DFT results

| Compound | Symmetry | System | Method | Calculated band gap [eV] | observed |
|---|---|---|---|---|---|
| scheelite-type BaWO4 | I41/a | on the r2SCAN structure | HSE06 with spin-orbit coupling | 6.29 | - |
| OsO4 | C2/c | - | PBE | 3.58 | - |
| In4Te3 | Pnnm | - | r²SCANh | 0.80 | band gap = 0.46 eV |
| zincochromite (zinc chromite) | - | - | r²SCANh | 4.04 | - |
| 1:2 ordered perovskite barium magnesium tantalate | - | on the r2SCAN structure | r²SCANh | 4.71 | - |
| wulfenite (lead(II) molybdate) | - | - | PBE0 | 4.70 | - |
| Cu2 Rb2 S4 Ti1 | P4_2/mcm, #132 | - | LAK | 1.87 | band gap = 2.19 eV (optical absorption) |
| Cs2SnP2Se6 | P21/c | - | rVV10 | 1.44 | band gap = 2.06 eV (monoclinic) |
| clausthalite (lead(II) selenide) | - | on the r2SCAN+rVV10 structure | G0W0 from HSE06 | 0.91 | band gap = 0.28 eV (300 K, direct) |
| demicheleite-(Br) (bismuth sulfide bromide) | - | on the r2SCAN+rVV10 structure | G0W0 from HSE06 | 3.02 | band gap = 1.88 eV (SbSI type) |
| Rh2O3 (rhodium sesquioxide) | R-3c, #167 | - | AM05 | 0.61 | band gap = 1.4 eV (I) |
| ZnSc2S4 | Fd-3m | on the r2SCAN structure | DD-r²SCANH with spin-orbit coupling | 1.82 | optical gap = 2.1 eV (spinel, optical absorption) |